First-principles data

SrAs2O6 in #193 / r2SCAN / computed bandgap energy: 4.39 eV
ZrGeTe4 in Cmc21 / HSE06 / computed bandgap energy: 0.79 eV; vs experimental value: band gap 0.5 eV (photoresponse onset)
AgMg2AlTe4 in #121 / HSE06 with spin-orbit coupling / computed bandgap energy: 2.45 eV
monoclinic Li2MnO3 / r²SCAN+rVV10 / computed bandgap energy: 2.77 eV; vs experimental value: optical gap 2.03 eV (roughly, at an unstated temperature, from the optical absorption edge)